First-principles data

AgAu2 (#71) (-3% isotropic strain within the (001) plane) was studied in EAM (force field), where its volume equals 16.6 Å³/atom. Within PBE, Sr2RuSnO6 (P4/mmm) (at 2 GPa) (remark: not the ground state) is found to have a volume of 13.0 Å³/atom. Co2NiCu (Cm) was studied in LDA, where its volume equals 10.2 Å³/atom. Zn3Cd4SeTe6 (Cm) was studied in PBEsol, where its volume equals 30.5 Å³/atom. BaSrTi2O6 (#6) (+1.6% isotropic strain within the (100) plane) was studied in PBEsol, where its volume equals 12.5 Å³/atom. WCrGe2Si2 (#38) (+1% isotropic strain within the (001) plane) was studied in r²SCAN+SOC, where its volume equals 13.7 Å³/atom. Within LDA, ZrS2 (Fm-3m) is found to have a volume of 19.4 Å³/atom. In the lab, LiTiS2 (P-3m1) shows a volume of 16.03 Å³/atom (diffraction). Within PBEsol, 1T-LiTiS2 is found to have a volume of 15.4 Å³/atom. Within PBE, InGa2AlP4 (#8) is found to have a volume of 22.1 Å³/atom. SnWO5 (#107) (under an applied pressure of 15 GPa) was studied in SevenNet-0 (machine-learned potential), where its volume equals 16.1 Å³/atom. Within PBEsol, PbCdSnH2 (#156) is found to have a volume of 18.6 Å³/atom. Within PBEsol, vacancy-ordered double perovskite Cs2ZrI6 is found to have a volume of 42.7 Å³/atom.